First-principles data

Task: estimate the MEAM (force field) result for wurtzite AlN (space group #186) (under biaxial strain of +1.6% in the (10-10) plane).
Answer: volume 10.6 Å³/atom
As measured, unstrained AlN (P63mc) has a volume of 10.43 Å³/atom (diffraction).

Q: What does r2SCAN+D3(BJ) give for Zn4TeSe3 (space group #215) (under 2 GPa)?
A: The volume is 22.9 Å³/atom.

Q: What does DFT-PBEsol give for Zn3InAlO6 (space group R3m)?
A: The volume is 11.9 Å³/atom.

Q: What does DFT-PBE give for YScO3 (space group #221)?
A: The volume is 12.9 Å³/atom.